Simulation summary

CdMoTeO₆ (space group P4̄2₁m, tetragonal) | HSE | calculated band gap: 4.50 eV [lab value: band gap 3.59 eV (tetragonal)]
BaIn2O4 (space group P21/c) | GGA-PBEsol | calculated band gap: 1.36 eV [lab value: band gap 2.8 eV (monoclinic, powder, diffuse reflectance)]